Calculated properties

At the HSE06 level, perite PbBiO₂Cl shows a computed Eg^dir of 3.02 eV. Experimentally, it has an optical gap of 2.45 eV (at an unstated temperature, by diffuse reflectance, on a powder).